DFT results

According to PET-OMAD-S (machine-learned potential), zircon-type bismuth vanadium tetraoxide (at 9 GPa) has a volume of 13.3 Å³/atom. In the lab, BiVO4 (I41/amd) at ambient pressure shows a volume of 14.63 Å³/atom (diffraction).
At the r²SCAN level, Pb3HfSn2O9 in Cmmm shows a volume of 13.7 Å³/atom.